Computed values

We ran HSE06+D3 on CaMn2O4 marokite and found that its calculated Eg (direct) is 3.75 eV.
When yttrium manganite in P6_3cm, no. 185 (on the r2SCAN+U structure) is calculated with CAM-B3LYP, the calculated Eg (direct) is 5.88 eV. As measured, YMnO3 (P63cm) has an optical gap of 1.28 eV (hexagonal, single crystal, 298 K, absorption edge).
We ran GLLB-SC on Na1 O10 Te4 Y1 in P4_2/nbc, no. 133 (on the r2SCAN structure) and found that its calculated Eg (direct) is 5.37 eV.
We ran r2SCAN0 on chalcopyrite AgInS2 in I-42d (on the r2SCAN structure) and found that its calculated Eg (direct) is 2.37 eV. In experiments on AgInS2 (I-42d), the band gap is 1.88 eV (chalcopyrite, 300 K, direct).
When Cs2 Hg6 S7 in P4_2nm, no. 102 (on the r2SCAN+rVV10 structure) is calculated with CAM-B3LYP, the calculated Eg (direct) is 4.01 eV. As measured, it has a band gap of 1.63 eV (single crystal, direct, undoped).
We ran HSE06 with spin-orbit coupling on thallium arsenic selenide in R3m, no. 160 (on the r2SCAN+rVV10 structure) and found that its calculated Eg (direct) is 0.92 eV. Experiment gives it a band gap of 1.3 eV.
We ran DD-r2SCANH with spin-orbit coupling on rocksalt silver bromide (on the r2SCAN structure) and found that its calculated Eg (direct) is 4.28 eV. Experiment gives AgBr (phase not stated) a smallest direct gap of 4.44 eV (4.2 K, exciton peak plus binding energy, optical absorption).
We ran MS2 on cobalt triantimonide skutterudite and found that its calculated Eg (direct) is 0.56 eV. As measured, it has a band gap of 0.2 eV (skutterudite, approximate).
We ran PBE0 on Cs1 Lu7 S11 in Cmce, no. 64 (on the r2SCAN+rVV10 structure) and found that its calculated Eg (direct) is 3.57 eV.
When FeI2 in P-3m1 is calculated with B3LYP (remark: it relaxed far from the starting structure), the calculated Eg (direct) is 3.12 eV.
When mixed-valence perovskite CsAuI3 (on the r2SCAN+rVV10 structure) is calculated with G0W0@r2SCAN, plus r2SCAN's shift by spin-orbit coupling, the calculated Eg (direct) is 0.87 eV. Experimentally, it has a band gap of 1.06 eV (powder, optical absorption edge).
When marcasite-type ruthenium diarsenide (on the r2SCAN structure) is calculated with G0W0@r2SCAN, the calculated Eg (direct) is 1.11 eV.
We ran HSEsol on layered perovskite neodymium dititanate (remark: 4f levels left out) and found that its calculated Eg (direct) is 4.56 eV.
When CsCl-type thallium iodide in Pm-3m, no. 221 is calculated with HSE06+D3, the calculated Eg (direct) is 2.48 eV. Experiment gives TlI (Cmcm) a band gap of 2.79 eV.
We ran HSE06 with spin-orbit coupling on rocksalt barium selenide (on the r2SCAN+rVV10 structure) and found that its calculated Eg (direct) is 2.86 eV. When BaSe (Fm-3m) is measured, the smallest direct gap is 3.66 eV (NaCl type, single crystal, 2 K, direct gap at X point).
When B6 Br1 K3 O10 in R3m, no. 160 (on the r2SCAN structure) is calculated with G0W0@r2SCAN, the calculated Eg (direct) is 8.57 eV.
When B2 O10 Pb4 S1 in P2_1/c, no. 14 (on the r2SCAN structure) is calculated with G0W0@HSE06, the calculated Eg (direct) is 5.50 eV. Measurements on B2 O10 Pb4 S1 (P21/c) find a band gap of 4.03 eV (monoclinic).
When N8 Si5 Sr2 in Pmn2_1, no. 31 (on the r2SCAN structure) is calculated with B3LYP, the calculated Eg (direct) is 4.95 eV. In the lab, it shows a band gap of 4.68 eV (orthorhombic, powder, diffuse reflection spectroscopy).
When cesium silver indium chloride double perovskite (on the r2SCAN+rVV10 structure) is calculated with HSE06, the calculated Eg (direct) is 2.37 eV.
When delta-yttrium sulfide (on the r2SCAN structure) is calculated with an optimally tuned hybrid with spin-orbit coupling, the calculated Eg (direct) is 2.88 eV. Measurements on it find a band gap of 2.58 eV (monoclinic).
We ran LDA on o-lithium borohydride and found that its calculated Eg (direct) is 6.44 eV.
When calcium zinc oxysulfide in P6_3mc, no. 186 (on the r2SCAN structure) is calculated with G0W0@r2SCAN, the calculated Eg (direct) is 4.60 eV. Measurements on CaZnOS (P63mc) find a band gap of 3.7 eV (hexagonal).
When cesium manganese bromide in P6_3/mmc, no. 194 is calculated with PBE0, the calculated Eg (direct) is 5.48 eV.
We ran optB88-vdW on rutile germanium dioxide in P4_2/mnm, no. 136 and found that its calculated Eg (direct) is 1.33 eV. Experimentally, GeO2 (P42/mnm) has a band gap of 4.68 eV (rutile).